FeAsSe (space group P21/c), (010) surface, 5.8 Å film by hybrid DFT (HSE06) -> computed VBM–CBM gap 0.67 eV [observed: bulk FeAsSe (P21/c): band gap = 0.6 eV (Arrhenius slope of resistivity)]